Computed values

## molybdenum diselenide, sheet, uniaxial strain of +1.2% in the sheet plane, transverse to the shortest primitive vector
DFT-PBEsol results
remark: without LO-TO splitting
highest Γ-point phonon frequency: 354 1/cm

## Ca2SbPO6 [Fm-3m]
MACE-MPA-0 (machine-learned potential) results
remark: without LO-TO splitting
highest Γ-point phonon frequency: 810 1/cm

## 3R-molybdenum(IV) sulfide [R3m], +3.6% [11-20] uniaxial strain, lateral dimensions fixed
GFN1-xTB (tight binding) results
remark: doubtful: it relaxed to a cell whose proportions differ from the given one's by over 8%; without LO-TO splitting
highest Γ-point phonon frequency: 391 1/cm
expt.: unstrained MoS2 (P63/mmc): highest zone-centre phonon = 470 cm⁻¹ (300 K, infrared reflectivity)

## H2NiO2 [P-3m1], external pressure of 2 GPa
r2SCAN+rVV10 results
remark: without LO-TO splitting
highest Γ-point phonon frequency: 3751 1/cm
expt.: H2NiO2 (P-3m1) at ambient pressure: highest zone-centre phonon = 3639 cm⁻¹ (powder, 295 K, infrared absorption)

## ordered TiSi0.5Ge0.5 [P2/m], -3.6% [100] uniaxial strain, lateral dimensions fixed
PET-OMat-S (machine-learned potential) results
remark: without LO-TO splitting
highest Γ-point phonon frequency: 370 1/cm

## TiRu2In [P4/mmm]
PET-MAD-S 1.6 (machine-learned potential) results
remark: without LO-TO splitting
highest Γ-point phonon frequency: 301 1/cm

## Co3Pt2Pd2 [I4/mmm]
EAM (force field) results
remark: doubtful: it relaxed to a cell whose proportions differ from the given one's by over 8%; without LO-TO splitting
highest Γ-point phonon frequency: 296 1/cm

## cubic Ag2O [Pn-3m]
PBE+D3 results
remark: without LO-TO splitting
highest Γ-point phonon frequency: 523 1/cm
expt.: highest zone-centre phonon = 540 cm⁻¹ (powder, 300 K, far-infrared absorption)

## 4H-zinc(II) sulfide, under biaxial strain of -0.8% in the (0001) plane
Stillinger-Weber (force field) results
remark: without LO-TO splitting
highest Γ-point phonon frequency: 478 1/cm
expt.: unstrained ZnS (F-43m): highest zone-centre phonon = 278 cm⁻¹ (at 16 K, by Raman scattering)

## Hg2SnS3 [P-3m1], on the lattice of Cd2SnS3
PET-OMat-S (machine-learned potential) results
remark: without LO-TO splitting
highest Γ-point phonon frequency: 192 1/cm

## InLiO [P4/mmm], +1.6% biaxial strain in (110), no Poisson relaxation
PET-MAD-S 1.6 (machine-learned potential) results
remark: without LO-TO splitting
highest Γ-point phonon frequency: 365 1/cm

## In2AlN3 [Imm2], -3.6% uniaxial strain along [001], other dimensions held
DFT-PBEsol results
remark: without LO-TO splitting
highest Γ-point phonon frequency: 707 1/cm

## lithium aluminum disulfide [P3m1], under biaxial strain of -3% in the (0001) plane
WC results
remark: without LO-TO splitting
highest Γ-point phonon frequency: 583 1/cm

## ordered Sc0.75In0.25N [C2/m], +2.25% biaxial strain in (001), no Poisson relaxation
DFT-PBE results
remark: without LO-TO splitting
highest Γ-point phonon frequency: 564 1/cm

## B3 zinc(II) oxide, shear strain of +1.8% between the [001] and [110] directions
MACE-MPA-0 (machine-learned potential) results
remark: without LO-TO splitting
highest Γ-point phonon frequency: 357 1/cm
expt.: ZnO (P63mc): highest zone-centre phonon = 552 cm⁻¹ (the silent B1 mode, at 10 K, by inelastic neutron scattering, on a single crystal)

## YScAlN3 [P3m1]
PET-OMat-S (machine-learned potential) results
remark: without LO-TO splitting
highest Γ-point phonon frequency: 649 1/cm

## alpha-quartz SiO2 [P3221], +3% uniaxial strain along [1-100], other dimensions held
CHGNet 0.3.0+D3(BJ) (machine-learned potential) results
remark: without LO-TO splitting
highest Γ-point phonon frequency: 1095 1/cm
expt.: unstrained SiO2 (P3221): highest zone-centre phonon = 1157 cm⁻¹ (1.5 K, infrared reflectivity fit)

## MoPb2 [P6222]
PET-OMat-S (machine-learned potential) results
remark: without LO-TO splitting
highest Γ-point phonon frequency: 146 1/cm

## Si2GeO6 [C2], +1.6% biaxial strain in the (010) plane, other dimensions held
rigid-ion Morse (force field) results
remark: without LO-TO splitting
highest Γ-point phonon frequency: 1051 1/cm

## NbReS4, sheet, strained +2.4% along both in-plane axes
SevenNet-0 (machine-learned potential) results
remark: without LO-TO splitting
highest Γ-point phonon frequency: 379 1/cm

## RbKTe3 [Cmc21]
DFT-PBEsol results
remark: without LO-TO splitting
highest Γ-point phonon frequency: 154 1/cm

## hcp Ag [P63/mmc]
optB86b-vdW results
remark: without LO-TO splitting
highest Γ-point phonon frequency: 171 1/cm

## BiTaF8 [Cmmm]
PET-MAD-S 1.6+D3(BJ) (machine-learned potential) results
remark: without LO-TO splitting
highest Γ-point phonon frequency: 698 1/cm

## ordered InSb0.25P0.75 [P-43m], under biaxial strain of +2.4% in the (001) plane
DFT-PBE results
remark: without LO-TO splitting
highest Γ-point phonon frequency: 277 1/cm

## ScPdSn [F-43m], cell parameters taken from ThPdSn
DFT-r2SCAN results
remark: without LO-TO splitting
highest Γ-point phonon frequency: 137 1/cm

## YCoGe5 [P4/mmm]
PET-OMat-S (machine-learned potential) results
remark: without LO-TO splitting
highest Γ-point phonon frequency: 220 1/cm

## ordered Hg0.5Zn0.5S [R3m]
Stillinger-Weber (force field) results
remark: without LO-TO splitting
highest Γ-point phonon frequency: 450 1/cm

## BAs, sheet
RPBE results
remark: without LO-TO splitting
highest Γ-point phonon frequency: 806 1/cm

## Al2Cu [P-3m1]
DFT-PBEsol results
remark: without LO-TO splitting
highest Γ-point phonon frequency: 347 1/cm

## Se [P3121]
PBE+D3 results
remark: without LO-TO splitting
highest Γ-point phonon frequency: 207 1/cm
expt.: highest zone-centre phonon = 236 cm⁻¹ (chain-structured selenium, powder, Raman spectroscopy)

## Bi2IrMnO6 [P4mm]
MACE-MPA-0 (machine-learned potential) results
remark: doubtful: it relaxed to a cell whose proportions differ from the given one's by over 8%; without LO-TO splitting
highest Γ-point phonon frequency: 633 1/cm

## hcp magnesium metal [P63/mmc], external pressure of 4 GPa
SCAN results
remark: without LO-TO splitting
highest Γ-point phonon frequency: 292 1/cm
expt.: Mg (hcp, P63/mmc) at ambient pressure: highest zone-centre phonon = 7.23 THz (290 K, Γ3+ mode, from force-constant fit to measured phonon data)